Calculated properties

When trigonal ordered Hg₀.₅Zn₀.₅S (P3m1) is calculated with GGA-PBEsol, the lattice parameter a is 3.946 Å, the cell parameter along the c axis is 6.585 Å, the mass density is 6.173 g cm⁻³, the mean nearest-neighbor separation is 2.377 Å and the separation of the closest pair of atoms is 2.309 Å.
When the (100) surface of Ga2AlAsSb2 (Imm2) (4.3 Å film) is calculated with r²SCAN, the mean nearest-neighbor separation is 2.512 Å, the film thickness (nucleus to nucleus) is 3.639 Å and the separation of the closest pair of atoms is 2.387 Å.
When a (112̄0)-oriented rhombohedral ordered ZnS₀.₂Se₀.₄Te₀.₄ surface (R3m) (6.1 Å thick film) is calculated with GGA-PBEsol, the mean nearest-neighbor separation is 2.416 Å, the film thickness (nucleus to nucleus) is 4.767 Å and the separation of the closest pair of atoms is 2.254 Å.
When the (0001) surface of hexagonal La2O3 (P-3m1) (12.1 Å film) is calculated with GGA-PBEsol, the computed Eg is 4.0 eV. Measurements on bulk La2O3 (P-3m1) find a band gap of 6.0 eV (approximate).
When LaNi2SnSi (I4mm) is calculated with GGA-PBE, the average DOS within approximately ±0.4 eV of the Fermi level is 0.755 states/eV per atom.
When neutral As on the In site (site 2 of 2) in rhombohedral ordered In₀.₅Ga₀.₅As (R3m) (cell size N_atoms = 32) is calculated with r²SCAN, the computed electronic gap between occupied and empty levels is 0.000 eV.
We ran GGA-PBE on orthorhombic Ag1 K2 S4 V1 (Fddd) and found that its average volume per atom is 27 A^3/atom. Measurements on Ag1 K2 S4 V1 (Fddd) find a volume of 26.18 Å³/atom (diffraction).
We ran GGA-PBE on the (010) surface of In4Sn (C2/m) (3.6 Å film) and found that its specific surface energy is 0.4 J/m2.
We ran PBE+D3(BJ) on monoclinic Bi3 Sb1 Te6 (Cm) and found that its lattice parameter a is 20.28 Å, its unit-cell parameter b is 4.355 Å, its cell parameter along the c axis is 7.553 Å, its mass density is 7.595 g cm⁻³, its mean nearest-neighbor separation is 3.069 Å and its β angle of the conventional unit cell is 97.08 degrees.
We ran GGA-PBE on tetragonal Fe1 Pd1 V2 (P4/mmm) and found that its lattice parameter a is 2.707 Å and its cell parameter along the c axis is 7.128 Å.
When a 2D sheet of monoclinic I1 In1 Te1 (P2₁/c) (layer count 2) is calculated with PBE+D3(BJ), the ionization potential (IP) is 6.0 eV.
We ran r²SCAN on a (001)-oriented monoclinic Al2 Cu3 surface (C2/m) (5.2 Å thick film) (remark: doubtful: it includes the strain energy of another functional's geometry) and found that its specific surface energy is 1.6 J/m2.
We ran LDA on a 2D sheet of orthorhombic ordered SnS₀.₅Se₀.₅ (Amm2) (thickness 1 layer) (remark: doubtful) and found that its harmonic mean of the directional hole effective masses is 0.094 m_e.
When the neutral Ti self-interstitial in tetragonal ordered Hf₀.₂₅Zr₀.₅Ti₀.₂₅O₂ (I4̄) (24-atom supercell, elemental reference states) is calculated with SevenNet-l3i5 (machine-learned potential), the defect formation energy is 1.3 eV.
When a (100)-oriented MnP-type nickel monosilicide surface (7.8 Å thick film) is calculated with GGA-PBE, the mean nearest-neighbor separation is 2.285 Å, the film thickness (nucleus to nucleus) is 6.833 Å and the separation of the closest pair of atoms is 2.248 Å.
We ran GGA-PBE on a (001)-oriented orthorhombic Ba2 Cu1 O3 surface (Immm) (6.5 Å thick film) (remark: doubtful) and found that its average DOS within approximately ±0.2 eV of the Fermi level is 0.117 states/eV per atom.
We ran GGA-PBEsol on a neutral Cu interstitial in In2GaSb3 (P3m1) (24-atom cell) and found that its average DOS within approximately ±0.4 eV of the Fermi level is 0.115 states/eV per atom.
We ran LDA on triclinic Ge5 Si5 Sn4 (P1) and found that its average DOS within approximately ±0.4 eV of the Fermi level is 0.053 states/eV per atom.
We ran LAK on CsSrBrCl2 (P4mm) and found that its electron effective mass is 0.42 m_e.
We ran GGA-PBEsol on a (101̄0)-oriented hexagonal In1 Sc2 surface (P6₃/mmc) (13.0 Å thick film) and found that its mean nearest-neighbor separation is 2.929 Å, its film thickness (nucleus to nucleus) is 11.51 Å and its separation of the closest pair of atoms is 2.817 Å.
We ran r²SCAN on MoSiC2 (P3m1) and found that its average Fermi velocity is 3.828 10⁵ m/s.
We ran GGA-PBE on a (100)-oriented monoclinic ordered Sc₀.₈In₀.₂N surface (C2/m) (4.6 Å thick film) (remark: doubtful: it includes the strain energy of another functional's geometry) and found that its specific surface energy is 3.2 J/m2.
When the (110) surface of rock-salt BaO (Fm-3m) (7.9 Å film) is calculated with WC (remark: doubtful: it includes the strain energy of another functional's geometry), the specific surface energy is 0.6 J/m2.
When a 2D sheet of orthorhombic S1 Se1 W1 (Imm2) (thickness 1 layer) is calculated with LDA, the computed Eg is 1.7 eV. Experiment gives S1 Se1 W1 (P3m1) an optical gap of 1.84 eV (film, 1 layer, photoluminescence band centre).
We ran LDA on a (001)-oriented monoclinic ordered Zr₀.₅Ti₀.₅O₂ surface (P2/c) (7.7 Å thick film) and found that its conduction band minimum below the vacuum level is 4.0 eV.
When Ga2Te2S (Cc) is calculated with PBE+D3(BJ), the electron effective mass is 0.16 m_e.
When neutral Ga on the Mn site in tetragonal manganese gallium selenide (I4̄2m) (28-atom supercell, elemental reference states) is calculated with PET-OMat-S (machine-learned potential), the defect formation energy is -0.1 eV.
When a 2D sheet of Bi1 Sb1 Se2 Te1 is calculated with GGA-PBE, the computed Eg is 0.5 eV.
When TaZrNb2W2 (Pmma) is calculated with MACE-MPA-0 (machine-learned potential), the average volume per atom is 19 A^3/atom.
When a neutral vacancy on the Se sublattice (site 3 of 4) in triclinic Bi2 Mn1 Se4 (P1̄) (cell size N_atoms = 28) is calculated with HSE (remark: not the ground state), the computed largest eigenvalue gap in the neighborhood of the Fermi level is 0.875 eV, the computed electronic gap between occupied and empty levels is 0.875 eV, the total spin moment per cell is 20 μ_B and the largest local spin magnetic moment μ_spin is 4.444 μ_B.
We ran r2SCAN+D3(BJ) on a 2D sheet of monoclinic ordered InTe₀.₅Se₀.₂₅S₀.₂₅ (Cm) (thickness 1 layer) (remark: doubtful) and found that its conduction band minimum below the vacuum level is 4.0 eV.
When a 2D sheet of 2H-niobium disulfide (layer count 3) is calculated with PBE+SOC, the computed Eg is 0.0 eV. In experiments on bulk NbS2 (2H, P63/mmc), the band gap is 0 eV (a metal, no gap).